How well do first-principles methods describe Na4TeO5 (P-1)?

Volume
- expt.: 11.88 Å³/atom (diffraction)
- calculated, the RPA on the volume (on PBEsol's orbitals): 12.26 Å³/atom
- calculated, PET-OMat-S+D3(BJ) (machine-learned potential): 12.17 Å³/atom
- calculated, DFT (PBE): 12.82 Å³/atom
- calculated, DFT (PBEsol): 12.35 Å³/atom
- calculated, r2SCAN meta-GGA: 12.13 Å³/atom
- calculated, r2SCANh: 12.02 Å³/atom
- calculated, MACE-MPA-0 (machine-learned potential): 12.95 Å³/atom
- calculated, SevenNet-0 (machine-learned potential): 12.8 Å³/atom
- calculated, r2SCAN+rVV10: 11.85 Å³/atom